Calculated properties

SCAN predicts that ordered Hf0.5Zr0.5O2 (Pban, No. 50) (remark: doubtful: it includes the strain energy of another functional's geometry) has a formation energy of -3.85 eV per atom.

PET-OMat-S (machine-learned potential) gives Mn2Cu2GeSb (Pmm2) a lowest optical phonon at the zone centre (negative if imaginary) of 62.60 cm⁻¹.

GGA-PBEsol gives CdHg2Te3 (Imm2) (-3% biaxial strain in the (010) plane) a longest distance from Te to its first shell of neighbours of 2.803 Å and a strain normal to the (010) plane of 2.989 %.

GGA-PBE predicts that a freestanding sheet of MgSnO2 (in the SnCdO2 lattice) has a mean distance to the nearest neighbour of 2.152 Å, a height between the outermost atoms of 1.274 Å and a mean distance from the Mg site to its 4 nearest neighbours of 2.098 Å.

r²SCAN gives SiSn (I-4m2) a lattice constant a of 5.322 Å, a lattice constant c of 3.043 Å, a density of 5.658 g/cm³, a mean distance to the nearest neighbour of 2.767 Å and a shortest distance from Sn to another atom of 2.767 Å.

GGA-PBEsol predicts that TiNbO4 (I-4m2) has a magnetic moment of 0.10 μB per atom.

PET-MAD-S 1.6 (machine-learned potential) gives AlGaNP (R3m, No. 160) a bulk modulus of 110 GPa.

PET-OMat-S (machine-learned potential) predicts that 21R-SiC (R3m, No. 160) (+3.6% biaxial strain parallel to (0001)) has a volume of 11.2 Å³ per atom. As measured, unstrained SiC (P3m1) has a volume of 10.35 Å³/atom (diffraction).

GGA-PBE predicts that In6SbAs2P3 (P31m, No. 157) (+2% biaxial strain parallel to (0001)) has an energy relative to the unstrained cell of 7.621 meV/atom and a mean in-plane stress, positive in tension of 2.036 GPa.

PW91 gives TiCsBr3 (P63/mmc, No. 194) (remark: doubtful: the k-mesh, or the interpolation on it, may be too coarse) a largest spin moment on one atom of 1.245 μB.

LDA predicts that CdMg5Te6 (C2) has a formation energy of -0.74 eV per atom.

r2SCANh predicts that Hg4MgSeTe4 (I-4) (+1.5% uniaxial strain along [110], other dimensions held) has a calculated smallest direct gap of 0.441 eV.

LDA gives HgMgTm4S8 (F-43m, No. 216) a formation energy of -1.61 eV per atom.

GGA-PBE gives Ga2Ag (R-3m, No. 166) a density of states within about 0.2 eV of the Fermi level of 0.335 states/eV per atom, a mean Fermi velocity of 11.10 10⁵ m/s, a Drude plasma energy (mean over directions) of 8.720 eV, a Drude plasma energy (in the basal plane) of 9.047 eV, a Drude plasma energy (along c) of 8.024 eV and a resistivity times mean free path, ρλ (mean over directions) of 8.367 10⁻¹⁶ Ω m².

HSE06 predicts that a sheet of GeSSe (-1.2% uniaxial strain in its plane, at right angles to a shortest lattice vector) has a calculated band gap of 0.52 eV.

GGA-PBE predicts that Al2GaSb3 (P3m1, No. 156) has a volume of 30.3 Å³ per atom.

LDA predicts that MgSnSiGeN4 (Cm, No. 8) has an electron effective mass of 0.53 electron masses.

GGA-PBE gives AlZnAg6 (P4/mmm, No. 123) a density of 8.975 g/cm³, a mean distance to the nearest neighbour of 2.888 Å, a lattice constant a of 4.085 Å, a lattice constant c of 8.200 Å and a mean distance from the Al site to its 12 nearest neighbours of 2.889 Å.

HSE06@PBE gives Hf4Bi2NaKO12 (Pmm2, No. 25) (+1% biaxial strain parallel to (100)) a calculated band gap of 5.03 eV.

LDA predicts that LiGa3 (Pm-3m, No. 221) (remark: doubtful) has a mean Fermi velocity of 12.69 10⁵ m/s.

GGA-PBEsol gives a freestanding sheet of VBiBr6 (uniaxially strained by +2% along a shortest lattice vector) a largest spin moment on one atom of 1.873 μB.

GGA-PBEsol gives NiCo3Fe (Cm, No. 8) (-1.5% biaxial strain parallel to (001)) a volume of 10.4 Å³ per atom.

GFN1-xTB (tight binding) predicts that ordered CuCl0.75Br0.25 (P3m1, No. 156) (ε_[1-100] = +1.2%, uniaxial) has a volume of 21.8 Å³ per atom.

r²SCAN gives Ti3Bi4O12 (C2/m, No. 12) (remark: doubtful: it includes the strain energy of another functional's geometry) an energy relative to the I4/mmm structure of -24.70 meV/atom.